DFT results

FrFeSn2O6 in P-31m by r2SCAN+U => ρ_calc 5.42 g/cm3, energy above the lowest-energy combination of other phases 33 meV/atom
Cu2MnSiS4 in Pmn21 by r2SCAN+rVV10 => total magnetic moment per atom 0.00 Bohr magnetons per atom
Na3MnSe4 in I-43m by r2SCAN meta-GGA => volume 24.2 Å^3/atom
Mn2Fe5Al in P4/mmm by r2SCAN meta-GGA => volume 12.5 Å^3/atom
RbNaCu6S4 in P-1 by DD-r2SCANH with spin-orbit coupling => offset of the lowest direct gap above the band gap computed with DD-r²SCANH 0.00 eV
YCo2B2C in I4/mmm by r2SCAN meta-GGA => total magnetic moment per atom 0.00 Bohr magnetons per atom
BaZr(BO3)2 in R-3 by r2SCAN meta-GGA => ρ_calc 4.37 g/cm3, energy above the lowest-energy combination of other phases -29 meV/atom, cohesive energy 6.89 eV atom⁻¹
Li6CCl2 in Immm by r2SCAN meta-GGA => total magnetic moment per atom 0.00 Bohr magnetons per atom
K3ZnPH2 in R3m by r2SCAN meta-GGA => total magnetic moment per atom 0.00 Bohr magnetons per atom
Sb2O3 in Fd-3m by HSE06 hybrid DFT => calculated energy gap 4.20 eV; vs measured: optical gap = 4.0 eV (roughly, for indirect transitions, at an unstated temperature, by optical measurements)
NaMgFeF6 in Pm by r2SCAN+U => largest atom-resolved magnetic moment 4.07 Bohr magnetons, saturation magnetization 0.00 T, FM stabilisation energy against the most favourable competing order -41 meV per magnetic atom
Re5Os3Pd4 in R3m, no spin by r2SCAN meta-GGA => ρ_calc 18.31 g/cm3, cohesive energy 6.58 eV atom⁻¹, D(EF) 0.80 per eV per atom